{"compound": "WTe2", "space_group": "P-6m2", "method": "r²SCAN shifted to the HSE06 gap+SOC", "refractive index at 589 nm (across c)": 4.40, "refractive index at 589 nm (along c)": 3.63}
{"compound": "PbAg2Cs2Br6", "space_group": "C2/m", "method": "r²SCAN+rVV10 shifted to the HSE06 gap", "refractive index at 589 nm (along c)": 2.02, "refractive index at 589 nm (along b)": 2.03, "refractive index at 589 nm (perpendicular to the bc plane)": 2.10}
{"compound": "AlAgCs2Sb2", "space_group": "Ibam", "method": "r²SCAN+rVV10 shifted to the HSE06 gap", "refractive index at 589 nm (along a)": 4.00, "refractive index at 589 nm (along b)": 3.25, "refractive index at 589 nm (along c)": 3.72}
{"compound": "V3O4F2", "space_group": "C2/m", "method": "r²SCAN+U shifted to the HSE06 gap", "refractive index at 589 nm (nearly perpendicular to the bc plane)": 2.51, "refractive index at 589 nm (at 9° from c)": 2.77, "refractive index at 589 nm (along b)": 3.84}
{"compound": "In2ZnS4", "space_group": "P-42m", "expt.": "In2ZnS4 (R3m): refractive index = 2.5 (single crystal, at 480 nm, interference fringes at 10 micrometre wavelength)", "method": "r²SCAN shifted to the HSE06 gap", "refractive index at 589 nm (across c)": 2.48, "refractive index at 589 nm (along c)": 2.51}
{"compound": "BiAgSCl2", "space_group": "Cmcm", "method": "r²SCAN shifted to the HSE06 gap", "refractive index at 589 nm (along a)": 2.76, "refractive index at 589 nm (along b)": 2.63, "refractive index at 589 nm (along c)": 2.62}
{"compound": "C11H13CuNO6", "space_group": "P21", "method": "r²SCAN+rVV10 shifted to the HSE06 gap", "refractive index at 589 nm (at 34° from a)": 1.64, "refractive index at 589 nm (along b)": 1.64, "refractive index at 589 nm (at 37° from c)": 1.75}
{"compound": "TlHg2AlBr4", "space_group": "P1", "method": "r²SCAN+rVV10 shifted to the HSE06 gap", "refractive index at 589 nm (nearly perpendicular to the ab plane)": 2.28, "refractive index at 589 nm (at 14° from b)": 2.40, "refractive index at 589 nm (at 33° from a)": 2.59}
{"compound": "ordered CdTe0.75Se0.25", "space_group": "R3m", "method": "r²SCAN+rVV10 shifted to the HSE06 gap", "refractive index at 589 nm (across c)": 2.85, "refractive index at 589 nm (along c)": 2.88}
{"compound": "HgAg4Si2S7", "space_group": "Cc", "method": "r²SCAN shifted to the HSE06 gap", "refractive index at 589 nm (at 31° from c)": 2.62, "refractive index at 589 nm (along b)": 2.65, "refractive index at 589 nm (at 33° from a)": 2.76}
{"compound": "ErCaTlBr6", "space_group": "P-31c", "method": "r²SCAN+rVV10 shifted to the HSE06 gap", "refractive index at 589 nm (across c)": 1.92, "refractive index at 589 nm (along c)": 1.91}
{"compound": "PuU3Rb2O12", "space_group": "R-3m", "method": "r²SCAN shifted to the HSE06 gap", "refractive index at 589 nm (across c)": 1.96, "refractive index at 589 nm (along c)": 2.02}